Within GGA-PBEsol, Cs₂ClBr in P4mm, #99 (remark: doubtful: it includes the strain energy of another functional's geometry) is found to have an E_form of -1.93 eV atom⁻¹.
Within GGA-PBE, TiTa2NbC4 in P2/m (+0.8% uniaxial strain along [010]) is found to have a longest C bond length in the first coordination shell of 2.239 Å and a ⟨ε⊥⟩ of -0.171 %.
In₂O₃ (indium oxide) in P4̄m2, #115 was studied in r²SCAN, where its average volume per atom equals 14.1 Å³/atom. In experiments on In2O3 (R-3c), the volume is 12.61 Å³/atom (diffraction).
fluorite TiO2 in Fm-3m (at 6 GPa) was studied in r²SCAN, where its average volume per atom equals 9.0 Å³/atom. Measurements on TiO2 (P42/mnm) at ambient pressure find a volume of 10.41 Å³/atom (diffraction).
Si11GeN16 in P1 was studied in GLLB-SC, where its CBM effective mass equals 0.52 m0.
Sn₃SiO₈ in R3̄, #148 (uniaxial strain ∥ [112̄0]: +1%) was studied in GGA-PBE, where its average volume per atom equals 10.5 Å³/atom.
Within GGA-PBEsol, the zirconium titanium carbide Zr₂TiC in P6₃/mmc, #194 (+1.6% biaxial strain parallel to (0001), zero out-of-plane strain) is found to have an avg. NN distance rNN of 2.497 Å, a shortest center-to-vertex distance in the Zr coordination polyhedron of 2.296 Å and a longest Zr bond length in the first coordination shell of 2.296 Å.
Within GGA-PBE, SnSeO₄ in Pnma, #62 is found to have a reciprocal of the direction-averaged inverse hole effective mass of 1.255 m0.
CuCl2 in P4/mmm was studied in PBE+D3, where its DOS within ~0.2 eV of EF equals 0.563 states/eV per atom and its ⟨vF⟩ equals 4.283 10⁵ m/s.
hcp magnesium in P6₃/mmc, #194 was studied in GGA-PBEsol, where its average volume per atom equals 22.5 Å³/atom. Experiment gives it a volume of 23.24 Å³/atom (diffraction).
Within GGA-PBE, phenacite-type germanium nitride is found to have an average volume per atom of 12.9 Å³/atom.
Within GGA-PBEsol, cubic perovskite YAlO3 in Pm-3m (at 5 GPa) is found to have a lattice constant a of 3.645 Å, a volumetric mass density of 5.622 g cm⁻³, an avg. NN distance rNN of 1.973 Å, a shortest center-to-vertex distance in the O coordination polyhedron of 1.822 Å, a longest O bond length in the first coordination shell of 1.822 Å and a dilatation ΔV/V of -2.189 %. As measured, YAlO3 (orthorhombic, Pnma) has a density of 5.35 g/cm³ (single crystal, undoped).